formula & space group & method & remark & magnetization M [μ_B/atom] & measured \\
\hline
cubic perovskite CsCaBr3 & Pm-3m & r2SCAN+rVV10 & - & 0.0 & - \\
Sr₂NdRuO₆ & Pc & DFT (r2SCAN) & 4f moments left out & 0.0 & - \\
AlVO₄ & P-1 & hybrid DFT (HSE06) & - & 0.0 & - \\
S₂N₂ & P2₁/c & rev-vdW-DF2 & - & 0.0 & - \\
Mg₄Pt₂Ag & R-3m & DFT (r2SCAN) & - & 0.0 & - \\
SrSnS₃ & Pnma & r2SCAN+rVV10 & - & 0.0 & - \\
wolframite-type MgWO₄ & P2/c & r2SCAN+U & - & 0.0 & - \\
γ′-Ni₃Al & Pm-3m & DFT (r2SCAN) & - & 0.2 & saturation moment per atom 0.0563 μB (magnetization measurement) \\
CdVO₃ & Pnma & DFT (r2SCAN) & the magnetic order is undecided & 0.2 & net moment 0.2 μB/atom (roughly, at 2 K, by SQUID magnetometry, on a polycrystal) \\
Mg₄VO₅ & C2/m & hybrid DFT (HSE06) & - & 0.0 & - \\
Sc₃Te₂ & Pnma & DFT (r2SCAN) & - & 0.0 & - \\
PtAu2 & P-3m1 & DFT (r2SCAN) & - & 0.0 & - \\
NiIr₂Se₄ & C2/m & DFT (r2SCAN) & - & 0.0 & - \\
AgAl4 & R-3m & DFT (r2SCAN) & - & 0.0 & - \\
NaInSi₂O₆ pyroxene & - & r2SCAN+rVV10 & - & 0.0 & - \\
LiCrVO₄ & Imma & hybrid DFT (HSE06) & - & 0.0 & - \\
Ba₂PCl & R-3m & DFT (r2SCAN) & - & 0.0 & - \\
SbS₂ & P2₁ & r2SCAN+rVV10 & - & 0.0 & - \\
Ti₅Sb & Cmmm & DFT (r2SCAN) & - & 0.0 & - \\
TiFeNi₆ & P4/mmm & DFT (r2SCAN) & - & 0.7 & - \\
LiCr₃O(PO₄)₃ & P2₁/m & hybrid DFT (HSE06) & - & 0.4 & - \\
Co₂FeSi & Fm-3m & OFR2 & - & 1.4 & saturation moment per atom 1.48 μB (full Heusler) \\
CdGa₄Sb₄Se & Pmn2₁ & r2SCAN+rVV10 & - & 0.0 & - \\
NiGaO₃ & P-1 & r2SCAN+U & - & 0.0 & - \\